First-principles data

AlHf₄N₃ [P6₃/mmc] | r2SCAN | G: 134 GPa | E-modulus: 330 GPa
Ga₃SiCN₃ [P3m1] | r2SCAN | G: 132 GPa | E-modulus: 325 GPa
MgPt₂Ge [Cmcm] | r²SCAN+rVV10 | formation energy from the elements: -0.6 eV/atom
BaPtGe [P2₁3], (100) slab | r2SCAN | WF: 2.9 eV
Mn6CoRu [Cmmm], no spin | r2SCAN | theoretical density: 9.39 g/cm³ | cohesive energy: 3.31 eV/atom | Fermi-level density of states: 1.286 per eV per atom
copper(II) arsenate [P1̄] | r²SCAN+U | cell volume per atom: 12 Å³/atom [lab value: Cu3(AsO4)2 (P21/c): volume = 11.37 Å³/atom (diffraction)]
LiCaNi2As2 [P-3m1] | r2SCAN | theoretical density: 5.52 g/cm³ | formation energy with respect to competing phases: 16 meV per atom | Fermi-level density of states: 0.55 per eV per atom
Sr2Ge2Se5 [P21/c] | HSE06 | calculated E_g^dir: 2.15 eV | calculated SOC-corrected band gap: 2.13 eV
YNiAl₂ [Cmcm] | r2SCAN | bulk modulus: 97 GPa
Mg₂Te₃O₈ [C2/c], (110) slab | r2SCAN | surface energy σ: 0.5 J/m^2
LaPtSi2 [Cmcm], (150) surface | r2SCAN | surface energy σ: 1.3 J/m^2
Zr2MoIn [Fm-3m] | r2SCAN | net magnetic moment μ: 0.0 Bohr magnetons per atom